DFT results

Crystal, Space group, Case, measured, Functional, Remark, Result
SrLaZn2Si2, P-3m1, "+2.25% biaxial strain in the (0001) plane, other dimensions held", -, r2SCAN meta-GGA, -, mean distance to the nearest neighbour 2.781 Å; shortest distance from Zn to its first shell of neighbours 2.500 Å; longest distance from Zn to its first shell of neighbours 2.500 Å
PtS2, R-3m, -, PtS2 (P-3m1): band gap = 0.95 eV, GW (G0W0 from r2SCAN), -, calculated band gap 2.23 eV
C2H4S2, Pna21, +2.25% shear strain between [010] and [100], -, HSE06+BSE, -, binding energy of the lowest direct exciton 2.527 eV
Fe2TeS6, P42/mnm, at 15 GPa, -, AM05, -, calculated band gap 0.00 eV
BaSrMg2Ag2, Cmmm, -, -, r2SCAN meta-GGA, -, volume 30.1 Å³/atom
C28H14S2, P-1, -, -, r2SCAN+D3(BJ), doubtful: the cell isn't fully relaxed, formation energy -0.01 eV/atom
YPdMn, Pmma, -, -, PET-OMat-S (machine-learned potential), not the ground state; doubtful: it relaxed to a cell whose proportions differ from the given one's by over 8%, volume 20.2 Å³/atom
ScAgLi2, Fm-3m, on the lattice of ScAgZn2, -, MS0, -, density of states within about 0.2 eV of the Fermi level 1.222 states/eV per atom; mean Fermi velocity 2.763 10⁵ m/s
ordered Cd0.125Hg0.375Zn0.5Se, P3m1, -, -, SOGGA, -, volume 25.2 Å³/atom
Li2ZnSnS4, P-42c, -, -, MACE-MPA-0 (machine-learned potential), -, volume 21.7 Å³/atom
MgYAu2, Amm2, -, -, DFT (PBEsol), -, density of states within about 0.2 eV of the Fermi level 0.552 states/eV per atom; mean Fermi velocity 4.720 10⁵ m/s; shear modulus (Hill average) 24.56 GPa; Young's modulus (Hill average) 67.02 GPa; energy relative to the P63/mmc structure 95.04 meV/atom; Poisson's ratio (Hill average) 0.364
ordered OsAl1.5Ga0.5, C2, -, -, PET-OMat-S (machine-learned potential), without LO-TO splitting, highest zone-center phonon 442 cm-1
NbRu2RhAl2, P4mm, -, -, SG4, -, formation energy -0.64 eV/atom
AgSn, Cmmm, -, -, MS1, doubtful, extinction coefficient at 589 nm 4.607
Ni, Fm-3m, -, Debye temperature = 450 K (low-temperature value), r2SCAN meta-GGA, -, elastic Debye temperature 511.6 K
β-acetonitrile (C2H3N), -, at 6 GPa, "C2H3N (Cmc21) at ambient pressure: volume = 10.74 Å³/atom (206 K, diffraction)", SevenNet-0+D3(BJ) (machine-learned potential), -, volume 7.4 Å³/atom
ordered Sr0.5Ca0.5P2, C2, -, -, HSE12, -, calculated band gap 0.00 eV
TlBiF6, R-3, -, -, TM, -, electron effective mass 1.46 m_e
ordered In0.25Ga0.75P0.25Sb0.75, Pmm2, -, -, r2SCAN meta-GGA, -, formation energy -0.23 eV/atom
Ag5Tl3, C2/m, -, -, PET-OMat-S (machine-learned potential), doubtful: it relaxed to a cell whose proportions differ from the given one's by over 8%, volume 21.8 Å³/atom
La3RhSe2, I4/mmm, -, -, AM05, doubtful: it includes the strain energy of another functional's geometry, formation energy -1.46 eV/atom
Sr3Ga2O6, I4/mmm, -, -, vdW-DF, -, formation energy -2.64 eV/atom
BeCaO2, I-42d, +0.5% biaxial strain in the (001) plane, -, HSE06 hybrid DFT, -, strain normal to the (001) plane -0.759 %
Zr4HfAlN6, C2/m, -0.5% biaxial strain in the (001) plane, -, HISS, -, volume 12.6 Å³/atom
PdFe8Pt, Cmmm, -, -, HLE17, -, density of states within about 0.2 eV of the Fermi level 0.646 states/eV per atom; spin polarisation near the Fermi level -63.93 %; largest spin moment on one atom 2.857 μB
Ti2Nb2MoNi, P4mm, +1.5% biaxial strain in the (110) plane, -, r2SCAN meta-GGA, -, lattice constant a 3.139 Å; lattice constant c 9.723 Å; density 7.563 g/cm³; mean distance to the nearest neighbour 2.666 Å; shortest distance from Nb to its first shell of neighbours 2.666 Å; longest distance from Nb to its first shell of neighbours 3.415 Å
Nb3Au4, I4/mmm, -, -, DFT (PBEsol), -, volume 17.1 Å³/atom
Pt3AuSn8, R-3, at 3 GPa, -, CHGNet 0.3.0 (machine-learned potential), -, volume 23.0 Å³/atom
PdAgGa2, P4/mmm, on the lattice of PdCuGa2, -, DFT (PBEsol), -, density of states within about 0.2 eV of the Fermi level 0.268 states/eV per atom; mean Fermi velocity 9.382 10⁵ m/s
TaRuNi4, F-43m, -, -, DFT (PBEsol), -, formation energy -0.21 eV/atom
SrMg3PbN4, Cm, "+3% uniaxial strain along [001], other dimensions held", -, HSE06 hybrid DFT, -, calculated smallest direct gap 1.248 eV
ZrCr2SiC4, P3m1, -, -, HSE06 hybrid DFT, doubtful: it includes the strain energy of another functional's geometry, formation energy 0.40 eV/atom